r2SCAN predicts that Zr4PtGa [P4/mcc] has a G of 31 GPa and a Young's modulus of 85 GPa. r2SCAN gives Na2Mo2O7 [P-1] a K_0 of 50 GPa. HSE06 predicts that Ba2LaBiO6 [P2_1/c, no. 14] has a formation energy per atom of -2.4 eV per atom. PBEsol predicts that V4SiC2 [Cmcm, no. 63] has a theoretical band gap of 0.0 eV. r2SCAN gives Tb2PdAg (103) [P4/mmm, no. 123] a vacuum work function of 3.3 eV. Measurements on SnTaS2 (P63/mmc) find a volume of 20.49 Å³/atom (diffraction). r²SCAN+rVV10 gives SnTaS2 [P6_3/mmc, no. 194] a cell volume per atom of 21 Å^3/atom. r2SCAN predicts that Co9Si4B2 (101) [I-42m, no. 121] has a surface energy γ of 2.4 J m⁻². r2SCAN gives Sr5Ge2N6 [C2/c, no. 15] a formation energy per atom of -0.8 eV per atom.